First-principles data

r²SCAN gives BiGdF<sub>6</sub> [#38] an a-axis hole effective mass of 1.2 m_0, a hole effective mass along the c axis of 3.5 m_0 and a m<sub>h</sub>* along b of 6.2 m_0.

r²SCAN+rVV10 predicts that NpTlI<sub>6</sub> [#12] has a hole eff. mass (5° from [101]) of 0.77 m_0, a hole eff. mass (8° from [10−1]) of 1.6 m_0 and a m<sub>h</sub>* along b of 2.0 m_0.

r²SCAN+rVV10 predicts that C<sub>14</sub>H<sub>30</sub>O<sub>22</sub>S<sub>2</sub>Zn [#2] has a m<sub>h</sub>* along b of 3.5 m_0.

r²SCAN+rVV10 gives HgK<sub>2</sub>Rb<sub>2</sub>Sb<sub>2</sub> [#166] a hole effective mass in the ab plane of 2.1 m_0 and a hole effective mass along the c axis of 3.1 m_0.

r²SCAN+rVV10 predicts that MgBrCl [#11] has a m<sub>h</sub>* along b of 0.65 m_0 and a hole effective mass along the c axis of 2.7 m_0.

r²SCAN+U predicts that MnKF<sub>4</sub> [#14] has a m<sub>h</sub>* along b of 2.6 m_0 and a hole effective mass along the c axis of 2.8 m_0.

Experimentally, GaTe (C2/m) has a hole mass of 0.6 m_e (single crystal, density-of-states mass from a fit to Hall data). r²SCAN+rVV10 gives GaTe [#160] a hole effective mass in the ab plane of 0.89 m_0 and a hole effective mass along the c axis of 0.12 m_0.

r²SCAN+rVV10 gives Rb3Ac2NpSe6 [C2/m] a m<sub>h</sub> at 8° to the (100) plane normal of 6.7 m_0, a m<sub>h</sub>* along b of 8.2 m_0 and a hole mass 8° off the c-axis of 19 m_0.